Computed values

compound & symmetry & system & theory & remark & result & experiment \\
\hline
hexagonal La2O3 & P-3m1 & +1% uniaxial strain along [1-100] & GGA-PBE & - & mean strain normal to the load axis -0.415 % & - \\
In4N3Sb & P3m1 & - & GGA-PBE & - & ρ$_{calc}$ 6.334 g cm⁻³; average nearest-neighbour interatomic distance 2.269 angstrom; a-axis lattice constant 3.514 angstrom; lattice constant c 15.27 angstrom; mean N-site bond distance (CN = 4) 2.175 angstrom & - \\
Mn$_{2}$HgCd & Fm$\bar{3}$m, cubic & - & GGA-PBE & - & a-axis lattice constant 6.586 angstrom; ρ$_{calc}$ 9.830 g cm⁻³; average nearest-neighbour interatomic distance 2.852 angstrom & - \\
ZnCl$_{2}$ & R$\bar{3}$m, rhombohedral & P = 1.5 GPa & PBE+D3(BJ) & - & volume per atom 20.1 Å3/atom & ZnCl2 (P21/c) at ambient pressure: volume = 25.10 Å³/atom (diffraction) \\
K2SeBr6 & Fm-3m & +2% uniaxial strain along [111] & PBE+D3 & doubtful & conduction-band effective mass 0.36 m_e & - \\
Sn$_{4}$Se$_{5}$S$_{3}$ & Cm, monoclinic & ε$_{biax}$ = +1% in the (010) plane & LAK & - & calculated smallest direct gap 0.944 eV & - \\
Cs$_{2}$MgS$_{2}$O$_{6}$ & R$\bar{3}$m, rhombohedral & - & MACE-MPA-0+D3(BJ) (machine-learned potential) & - & volume per atom 16.8 Å3/atom & - \\
NiGe$_{2}$ & Cmce, orthorhombic & ε$_{biax}$ = +1% in the (001) plane & SevenNet-0 (machine-learned potential) & - & strain energy per atom 1.175 meV atom⁻¹; mean in-plane stress (negative in compression) 1.220 GPa & - \\
CO$_{2}$ & C2/c, monoclinic & - & PBE0@PBE & - & calculated smallest direct gap 10.36 eV & - \\
hcp Pd & P63/mmc & - & r²SCAN & - & DOS near E$_{F}$ (about ±0.2 eV) 2.189 states/eV per atom; average electron speed at the Fermi level 2.601 10⁵ m/s & - \\
Bi$_{2}$NClI$_{2}$ & P$\bar{4}$m2, tetragonal & - & GGA-PBEsol & - & DOS near E$_{F}$ (about ±0.2 eV) 0.288 states/eV per atom & - \\
PtTe$_{2}$ & P$\bar{3}$m1, trigonal & - & optB88-vdW & - & DOS near E$_{F}$ (about ±0.2 eV) 0.438 states/eV per atom; Hill-averaged shear modulus G$_{H}$ 28.14 GPa; E$_{VRH}$ 70.68 GPa; second-order elastic constant C$_{11}$ 139.8 GPa; second-order elastic constant C$_{12}$ 44.01 GPa; second-order elastic constant C$_{13}$ 29.27 GPa & - \\
Hf$_{3}$TaSe$_{7}$Te & P3m1, trigonal & - & rVV10 & - & a-axis lattice constant 3.752 angstrom; lattice constant c 25.20 angstrom; ρ$_{calc}$ 7.549 g cm⁻³; average nearest-neighbour interatomic distance 2.705 angstrom; min. Se–1NN distance 2.670 angstrom; distance from Se to its farthest first-shell neighbor 2.699 angstrom & - \\
WC-type NbN & P-6m2 & -4.5% biaxial strain in the (0001) plane & r²SCAN & - & strain perpendicular to the (0001) plane 1.788 % & - \\
wurtzite MgTe & - & uniaxial strain ε = +3% along [1$\bar{1}$00] & GGA-PBEsol & - & volume per atom 33.7 Å3/atom & unstrained MgTe (P63mc): volume = 33.00 Å³/atom (diffraction) \\
Pb$_{3}$SnS$_{4}$ & P4/mmm, tetragonal & ε$_{biax}$ = +0.8% in the (110) plane & LDA & - & calculated band gap 0.00 eV & - \\
Ti$_{3}$GeO$_{8}$ & Cmmm, orthorhombic & ε$_{biax}$ = -2.4% in the (010) plane & rigid-ion Morse (force field) & - & strain energy per atom 22.07 meV atom⁻¹; mean in-plane stress (negative in compression) -15.12 GPa & - \\
SnTi$_{2}$SiO$_{8}$ & Cmm2, orthorhombic & - & r²SCAN+rVV10 & - & formation energy -2.84 eV atom⁻¹ & - \\
alpha-Ga2O3 & R-3c & +2% uniaxial strain along [0001] & AM05 & - & conduction-band effective mass 0.23 m_e & Ga2O3 (alpha (corundum, rhombohedral), R-3c): electron mass = 0.297 m_e (film, in the basal plane, infrared ellipsometry) \\
Zn7S6Se & Imm2 & -1% biaxial strain in the (001) plane & LDA & - & conduction-band effective mass 0.16 m_e & - \\
MnCoSn$_{2}$O$_{6}$ & R3, rhombohedral & ε$_{biax}$ = -3% in the (0001) plane & rigid-ion Morse (force field) & not the ground state & strain energy per atom 20.32 meV atom⁻¹; mean in-plane stress (negative in compression) -9.692 GPa & - \\
NaBiTe2 & I41/amd & +4.5% shear strain between [110] and [001] & HSE06 & doubtful: the cells may differ in a second way, such as a distortion that only some of them made, so their differences needn't come from the stated change & calculated band gap 0.96 eV & - \\
SnGe4Se5 & Cm & -3% biaxial strain in the (001) plane, other dimensions held & MACE-MPA-0 (machine-learned potential) & - & strain energy per atom 14.03 meV atom⁻¹; mean in-plane stress (negative in compression) -3.235 GPa & - \\
wurtzite HgSe & P63mc & on the lattice of CdSe & MACE-MPA-0+D3(BJ) (machine-learned potential) & - & second-order elastic constant C$_{44}$ 6.95 GPa; VRH Poisson's ratio 0.429; longitudinal acoustic velocity (polycrystalline average) 2.755 km s⁻¹; transverse sound velocity v$_{t}$ of the polycrystalline aggregate 0.974 km s⁻¹; θ$_{D}$^el 107.3 K & unstrained HgSe (F-43m): Poisson's ratio = 0.361 (isotropic average of measured elastic constants), Debye temperature = 151 K \\